Calculated properties

PBE gives ZrHfO₄ (#119) (remark: doubtful) a directionally averaged hole effective mass (harmonic mean) of 1.160 m₀.

PBEsol predicts that Ge₃Hf₃N₈ (#6) (remark: doubtful) has a directionally averaged hole effective mass (harmonic mean) of 1.438 m₀.

In the lab, unstrained CsPbBr3 (Pnma) shows a hole mass of 0.24 m_e (single crystal, angle-resolved photoelectron spectroscopy). r2SCAN predicts that cubic CsPbBr₃ (-3% [110] uniaxial strain) has a directionally averaged hole effective mass (harmonic mean) of 0.171 m₀, a strain energy of 2.059 meV atom⁻¹ and a σ_uniaxial (tensile > 0) of -0.506 GPa.

mBJ gives orthorhombic Ag₂SO₄ ((100) in-plane biaxial strain of -2%) (remark: doubtful) a directionally averaged hole effective mass (harmonic mean) of 1.978 m₀.

As measured, CuBr (F-43m) has a hole mass of 1.4 m_e, a C11 of 43.5 GPa and a C12 of 34.9 GPa. rSCAN gives γ-CuBr (F-43m) a directionally averaged hole effective mass (harmonic mean) of 0.629 m₀, a polycrystalline shear modulus in the Voigt-Reuss-Hill approximation of 11.11 GPa, an aggregate Young's modulus Y (VRH) of 30.99 GPa, an elastic constant C11 of 57.36 GPa and an elastic constant C12 of 45.20 GPa.

PBE gives CdZnNb₂Se₇ (#5) a directionally averaged hole effective mass (harmonic mean) of 0.434 m₀.

r2SCAN+rVV10 predicts that MgZn₇S₆Se₂ (#156) ((0001) in-plane biaxial strain of +3%) has a directionally averaged hole effective mass (harmonic mean) of 0.470 m₀.

PBE gives SrPbTi₂O₆ (#123) ((001) in-plane biaxial strain of +1.2%) (remark: doubtful) a directionally averaged hole effective mass (harmonic mean) of 1.694 m₀.

RPBE gives Ba₃HfTi₂O₉ (#99) a directionally averaged hole effective mass (harmonic mean) of 1.248 m₀.

PBE gives Ca₃SbPO₈ (#160) (remark: doubtful) a directionally averaged hole effective mass (harmonic mean) of 3.284 m₀.

PBEsol+D3(BJ)-ATM gives TiSi3O8 (P-4m2) (remark: doubtful) a directionally averaged hole effective mass (harmonic mean) of 1.526 m₀.

optB88-vdW gives KNbCl₆ (#119) (remark: doubtful) a directionally averaged hole effective mass (harmonic mean) of 1.619 m₀.

AM05 predicts that La₂LuAlO₆ (#187) has a directionally averaged hole effective mass (harmonic mean) of 2.165 m₀.

mBJ gives Hf2SnSiO8 (Cmm2) (+0.75% biaxial strain in the (010) plane) a directionally averaged hole effective mass (harmonic mean) of 2.381 m₀.

r2SCAN+rVV10 predicts that PbHgS₂ (#156) has a directionally averaged hole effective mass (harmonic mean) of 0.680 m₀.

PBE predicts that CdMgSn2O6 (R3) (-2.4% biaxial strain in the (11-20) plane) has a directionally averaged hole effective mass (harmonic mean) of 2.186 m₀, a strain energy of 10.37 meV atom⁻¹ and an average in-plane stress (tensile positive) of -5.706 GPa.